{"formula": "RbSO2H", "sg": "C2/m", "case": "substitutional radium impurity at the rubidium site (5-fold site), 1/8 substitution", "xc": "HSE06 hybrid DFT", "theoretical maximum gap around the Fermi energy [eV]": 1.812, "theoretical electronic gap between occupied and empty levels [eV]": 1.812, "total spin moment m_s of the cell [μB]": 1, "largest local magnetic moment (spin contribution) [μB]": 0.337}
{"formula": "Ta8HfVB12", "sg": "C2/m", "xc": "PBEsol+DMFT", "theoretical VBM–CBM gap [eV]": 0.00}
{"formula": "w-BN", "sg": "P6_3mc", "case": "substitutional chlorine impurity at the nitrogen site, with 2.78% chlorine", "xc": "r2SCAN meta-GGA", "remark": "doubtful: the cell's symmetry or starting geometry may have kept it from a lower structure", "lattice parameter a [Å]": 2.562, "lattice constant c [Å]": 4.248, "average nearest-neighbor distance at the 4-coordinate dopant site [Å]": 1.852, "volumetric strain based on volume per atom [%]": 2.369}
{"formula": "MgCd5ZnTe7", "sg": "R3m", "case": "neutral Te vacancy (site 6 of 7), 42-atom cell, from the pure elements", "xc": "r²SCAN+SOC", "remark": "doubtful: it includes the strain energy of another functional's geometry", "E_f [eV]": 2.87}
{"formula": "Hf3O", "sg": "P6322", "case": "N substituting for O, 1 in 6", "xc": "r2SCAN meta-GGA", "near-Fermi-level density of states (DOS, window half-width ≈ 0.4 eV) [states/eV per atom]": 0.516}
{"formula": "MgZnO2", "sg": "C222", "case": "neutral vacancy on the zinc sublattice (site 1 of 2), supercell of 24 atoms", "xc": "LAK", "total spin moment m_s of the cell [μB]": 2, "largest local magnetic moment (spin contribution) [μB]": 0.427}
{"formula": "ZrP2O6F2", "case": "neutral vacancy on the phosphorus sublattice in a sheet, supercell of 33 atoms", "xc": "r2SCAN meta-GGA", "theoretical electronic gap between occupied and empty levels [eV]": 1.029}
{"formula": "BaCuZn2", "sg": "R3m", "xc": "DFT (PBEsol)", "near-Fermi-level density of states (DOS, window half-width ≈ 0.2 eV) [states/eV per atom]": 0.592, "average band velocity magnitude at E_F [10⁵ m/s]": 5.217}
{"formula": "Sr6PdNi", "sg": "P-31c", "case": "neutral nickel antisite on the palladium site, supercell of 32 atoms", "xc": "rMS-RPBEl", "remark": "doubtful", "total spin moment m_s of the cell [μB]": 0.445, "largest local magnetic moment (spin contribution) [μB]": 0.009}
{"formula": "Ba4SeTe3", "sg": "Pmmm", "case": "neutral vacancy on the barium sublattice (site 3 of 3), supercell of 32 atoms", "xc": "r2SCAN meta-GGA", "remark": "doubtful: the moment doesn't fit the electron count, so bands are partly filled on this k-mesh", "total spin moment m_s of the cell [μB]": 1.47, "largest local magnetic moment (spin contribution) [μB]": 0.338}
{"formula": "Ga3Al2N4P", "sg": "Cm", "case": "Mg substituting for Al (site 1 of 2), 1 in 6", "xc": "MACE-MPA-0+D3(BJ) (machine-learned potential)", "ΔE_sub [eV]": 0.79}
{"formula": "Pt3Au2Cu4", "sg": "C2/m", "case": "(100) surface, 4.0 Å film", "xc": "EAM (force field)", "surface formation energy [J/m2]": 2.16}
{"formula": "Cs2MoBr6", "sg": "Fm-3m", "case": "neutral Cs vacancy, 36-atom cell", "xc": "DFT-LDA", "near-Fermi-level density of states (DOS, window half-width ≈ 0.4 eV) [states/eV per atom]": 0.463, "spin polarisation of the electronic states near the Fermi level [%]": 91.73, "total spin moment m_s of the cell [μB]": 6.998, "largest local magnetic moment (spin contribution) [μB]": 1.485}
{"formula": "Cs4Cu2SbBi", "sg": "Amm2", "case": "Zn substituting for Cu, 1 in 8", "xc": "HLE16", "total spin moment m_s of the cell [μB]": 0.997, "largest local magnetic moment (spin contribution) [μB]": 0.106}
{"formula": "(010) KTlCdSnTe4 surface", "sg": "I222", "case": "12.6 Å slab", "xc": "HISS", "theoretical VBM–CBM gap [eV]": 2.27}
{"formula": "Hf3MnIr2", "sg": "P4/mmm", "case": "neutral Ir-on-Mn antisite, 24-atom cell", "xc": "r2SCAN meta-GGA", "near-Fermi-level density of states (DOS, window half-width ≈ 0.4 eV) [states/eV per atom]": 0.549}
{"formula": "(010) Ca2N2S surface", "sg": "C2/c", "case": "5.8 Å slab", "xc": "DFT-LDA", "WF [eV]": 3.14}
{"formula": "CaCoGa4", "sg": "Cmcm", "xc": "r2SCAN meta-GGA", "near-Fermi-level density of states (DOS, window half-width ≈ 0.4 eV) [states/eV per atom]": 0.486}
{"formula": "Ba6Au3Cu9Zn2As10", "sg": "C2", "case": "dopants close together", "xc": "DFT (PBEsol)", "remark": "doubtful", "pair interaction energy E_int (negative values indicate attraction) [eV]": -0.037}
{"formula": "RuS", "case": "neutral S vacancy in a sheet, 36-atom cell", "xc": "WC", "WF [eV]": 4.90}
{"formula": "La3SnO", "sg": "R-3m", "case": "substitutional nitrogen impurity at the oxygen site, 1/7 substitution", "xc": "r2SCAN meta-GGA", "lattice parameter a [Å]": 7.166, "lattice constant c [Å]": 8.777, "average nearest-neighbor distance at the 6-coordinate dopant site [Å]": 2.514, "volumetric strain based on volume per atom [%]": 0.390}
{"formula": "Hf3Ru2NiGa2Al", "sg": "Amm2", "xc": "rSCAN", "remark": "doubtful: it includes the strain energy of another functional's geometry", "ΔH_f [eV atom⁻¹]": -0.68}
{"formula": "Sc3BiS6", "sg": "P2_1/m", "xc": "PET-MAD-S 1.6 (machine-learned potential)", "remark": "without LO-TO splitting", "highest-frequency Γ mode without LO–TO splitting [cm⁻¹]": 349}
{"formula": "Pd2GeO6", "sg": "C2/m", "case": "sheet, 2 layers thick", "xc": "rVV10", "average electron effective mass [m_e]": 1.16}
{"formula": "SrNbNO2", "sg": "Ima2", "observed": "SrNbNO2 (alloy, I4/mcm): band gap 1.9 eV (optical absorption edge)", "xc": "HSE06 hybrid DFT", "theoretical maximum gap around the Fermi energy [eV]": 2.630, "theoretical electronic gap between occupied and empty levels [eV]": 2.630}
{"formula": "(010) Cu2CdSiSe3Te surface", "sg": "Cm", "case": "8.2 Å slab", "xc": "rev-vdW-DF2", "conduction band minimum below the vacuum level [eV]": 4.28}
{"formula": "In3Ga2AlP6", "sg": "Pm", "case": "neutral vacancy on the phosphorus sublattice (site 1 of 6), supercell of 24 atoms", "xc": "DFT (PBEsol)", "mean outward displacement of first-shell atoms from the defect site [Å]": -0.234, "maximum host-atom displacement Δr_max [Å]": 0.522}
{"formula": "(11-20) SrIn2P2 surface", "sg": "R-3m", "case": "4.1 Å slab", "xc": "HSEsol", "theoretical VBM–CBM gap [eV]": 1.65}
{"formula": "TiVMo2O10", "sg": "P4", "case": "substitutional tungsten impurity at the molybdenum site, 1/4 substitution", "xc": "r2SCAN meta-GGA", "lattice parameter a [Å]": 6.726, "lattice constant c [Å]": 4.075, "average nearest-neighbor distance at the 4-coordinate dopant site [Å]": 1.783, "volumetric strain based on volume per atom [%]": 0.523}
{"formula": "ZnTiNb2O8", "sg": "P2", "case": "neutral native titanium interstitial, 24-atom supercell, elemental reference states", "xc": "WC", "remark": "doubtful: it includes the strain energy of another functional's geometry", "E_f [eV]": -1.01}
{"formula": "ScGeNbO6", "sg": "P4_2nm", "case": "neutral vacancy on the germanium sublattice, 36-atom supercell, elemental reference states", "xc": "HSE06 hybrid DFT", "remark": "doubtful: it includes the strain energy of another functional's geometry", "E_f [eV]": 11.81}
{"formula": "Ag5Sn", "sg": "R32", "xc": "HSE06 hybrid DFT", "near-Fermi-level density of states (DOS, window half-width ≈ 0.4 eV) [states/eV per atom]": 0.243}